First-principles data

At the PBEsol level, rhombohedral Pt₂CuGa₃ [R3̄c] shows an electronic DOS in a window of about ±0.4 eV centered on the Fermi energy of 0.344 states/eV per atom.
According to r2SCAN+SOC, a Bi_{Y} center (3-fold site) in hexagonal Y₃InN₂ [P6₃/mmc] (1/18 substitution) (remark: doubtful: it includes the strain energy of another functional's geometry) has an energy of substitution of 2.6 eV.
According to HSE06, the (001) surface of Li3Ba2NbN4 [C2/c] (9.6 Å film) has a calculated minimum direct band gap of 2.350 eV.
At the PBEsol level, orthorhombic Ni₂In₃Au₅Ag₂ [Imm2] shows an enthalpy of formation of -0.1 eV atom⁻¹.
According to r2SCAN, Zn substituting for Mo in WC-type MoN [P-6m2] (3.7% Zn) has an a of 2.861 Å, a c-axis length of 2.841 Å, an average distance from the dopant site to its 6 nearest neighbors of 2.238 Å and a change in cell volume per atom of -0.050 %.
According to HSE06, trigonal TiV₃C₂Ge₂ [P3m1] has an electronic DOS in a window of about ±0.4 eV centered on the Fermi energy of 0.397 states/eV per atom.
According to r2SCAN, orthorhombic Fe₂Ni₃Pt₄ [Fmm2] has a magnetic moment of 1.1 Bohr magnetons per atom.
At the r2SCAN level, Cu2GeSe3 [Cmc21] shows a volume per atom of 22 Å3/atom. Experiment gives Cu2GeSe3 (Cc) a volume of 21.48 Å³/atom (293 K, diffraction).
At the HSE06 level, a (11-20) film of BaSr2Cu (about 9 Å thick (on the ordered crystal's own axes), with Eu for the outermost Ba) shows a highest spin moment of any atom of 7.339 μB.
At the HSE06 level, the (100) facet of triclinic Pd₁₃Si₂ [P1̄] (9.7-Å-thick slab) (remark: doubtful: it includes the strain energy of another functional's geometry) shows a γ_surf of 1.5 J m⁻².
At the r2SCAN level, the (100) facet of orthorhombic CsRbPdSe₂ [Imm2] (3.8-Å-thick slab) shows an electron affinity (EA) of 3.1 eV.
At the RS-DDH level, a Pb_{Ag} center in orthorhombic Rb₂AgBr₃ [Pnma] (1/8 substitution) (remark: doubtful) shows a calculated width of the largest electronic gap close to E_F of 2.814 eV.
According to PBEsol, the (110) facet of tetragonal CuInSn₂ [P4/mmm] (9.1-Å-thick slab) has a γ_surf of 0.5 J m⁻².
At the HSE06 level, the (101̄0) facet of hexagonal Sc₆IrAs₂ [P6̄2m] (19.0-Å-thick slab) shows an electronic DOS in a window of about ±0.2 eV centered on the Fermi energy of 0.680 states/eV per atom.
According to r2SCAN+SOC, tetragonal CaAg₃In [I4mm] has a calculated E_gap of 0.0 eV.
According to rVV10, a 2D slab of rhombohedral VP₂S₆ [R3] (1L nanosheet) has a highest spin moment of any atom of 1.167 μB.